Calculated properties

RuFeCo4 (Pmmm) by SevenNet-0 (machine-learned potential) (remark: without LO-TO splitting) -> highest zone-center phonon 325 cm⁻¹
MgScS2 (No. 166) by HSE06 (remark: without LO-TO splitting) -> highest zone-center phonon 314 cm⁻¹
CsNa2As (No. 160) by SevenNet-0 (machine-learned potential) (remark: without LO-TO splitting) -> highest zone-center phonon 201 cm⁻¹
RhPdNi2Si2 (No. 99) by PET-OMat-S (machine-learned potential) (remark: without LO-TO splitting) -> highest zone-center phonon 430 cm⁻¹
SrMgS2 (Pmmn) by MACE-MPA-0 (machine-learned potential) (remark: without LO-TO splitting) -> highest zone-center phonon 368 cm⁻¹
MgLaCu2Sb2 (No. 164) by PET-OMat-S (machine-learned potential) (remark: without LO-TO splitting) -> highest zone-center phonon 201 cm⁻¹
In4PSb3 (I-42m) by PET-OMAD-S (machine-learned potential) (remark: without LO-TO splitting) -> highest zone-center phonon 294 cm⁻¹
Sr2AlBiO6 (No. 87) by SevenNet-0 (machine-learned potential) (remark: without LO-TO splitting) -> highest zone-center phonon 630 cm⁻¹
Mg2LuAu2Ga2 (R-3m) by PET-OMat-S (machine-learned potential) (remark: without LO-TO splitting) -> highest zone-center phonon 254 cm⁻¹
BaAgSn6 (P4/mmm) by PET-OMAD-S (machine-learned potential) (remark: without LO-TO splitting) -> highest zone-center phonon 138 cm⁻¹
MgHg4STe4 (No. 44) by PET-OMAD-S (machine-learned potential) (remark: without LO-TO splitting) -> highest zone-center phonon 308 cm⁻¹
Ru5Co7 (No. 156) by PET-OMat-S (machine-learned potential) (remark: without LO-TO splitting) -> highest zone-center phonon 274 cm⁻¹
Cd2CoPtN (No. 123) by HSEsol (remark: without LO-TO splitting) -> highest zone-center phonon 957 cm⁻¹
NaNdO2 (No. 166) by SevenNet-l3i5 (machine-learned potential) (remark: without LO-TO splitting) -> highest zone-center phonon 437 cm⁻¹
V4Mn (No. 87) by HISS (remark: without LO-TO splitting) -> highest zone-center phonon 357 cm⁻¹
Ba2BiVN4 (No. 99) by PET-MAD-S 1.6 (machine-learned potential) (remark: without LO-TO splitting) -> highest zone-center phonon 863 cm⁻¹
Ta2TiMo9 (Immm) by PBEsol (remark: without LO-TO splitting) -> highest zone-center phonon 284 cm⁻¹
Na2InAlS4 (I-4) by r2SCAN (remark: without LO-TO splitting) -> highest zone-center phonon 443 cm⁻¹
Fe4CoAl2 (R-3m) by MACE-MPA-0 (machine-learned potential) (remark: without LO-TO splitting) -> highest zone-center phonon 314 cm⁻¹
C2H3N (P21/c), at 3 GPa by rVV10 (remark: without LO-TO splitting) -> highest zone-center phonon 3065 cm⁻¹; vs expt.: C2H3N (P21/c) at ambient pressure: highest zone-centre phonon 3000 cm⁻¹ (81 K, infrared transmission)
Fr2TeCl6 (Fm-3m) by PET-MAD-S 1.6 (machine-learned potential) (remark: without LO-TO splitting) -> highest zone-center phonon 267 cm⁻¹
Au3Ag4 (No. 71) by EAM (force field) (remark: without LO-TO splitting) -> highest zone-center phonon 163 cm⁻¹
Ta4Nb5 (No. 164) by HSE06 (remark: without LO-TO splitting) -> highest zone-center phonon 199 cm⁻¹
C5H10CdN4O4S2 (No. 19), at a pressure of 6 GPa by r2SCAN+D3(BJ) (remark: without LO-TO splitting) -> highest zone-center phonon 3568 cm⁻¹
Co3Pt2Si5 (No. 123) by HSE06 (remark: without LO-TO splitting) -> highest zone-center phonon 442 cm⁻¹
Ru3Ga2B2 (No. 65) by PBEsol (remark: without LO-TO splitting) -> highest zone-center phonon 812 cm⁻¹
Ca2Zr2N5 (P4/mmm) by SG4 (remark: without LO-TO splitting) -> highest zone-center phonon 760 cm⁻¹
Nb2Au3 (No. 139) by PET-MAD-S 1.6 (machine-learned potential) (remark: without LO-TO splitting) -> highest zone-center phonon 192 cm⁻¹
MgBeZn4Se6 (No. 156) by SevenNet-0 (machine-learned potential) (remark: without LO-TO splitting) -> highest zone-center phonon 494 cm⁻¹
WMo2S2Se4 (No. 8) by PET-OMAD-S+D3(BJ) (machine-learned potential) (remark: without LO-TO splitting) -> highest zone-center phonon 416 cm⁻¹
Ir5Pd (No. 123) by HISS (remark: without LO-TO splitting) -> highest zone-center phonon 208 cm⁻¹
YAuPb (P63/mmc) by SevenNet-0 (machine-learned potential) (remark: doubtful: it relaxed to a cell whose proportions differ from the given one's by over 8%; without LO-TO splitting) -> highest zone-center phonon 143 cm⁻¹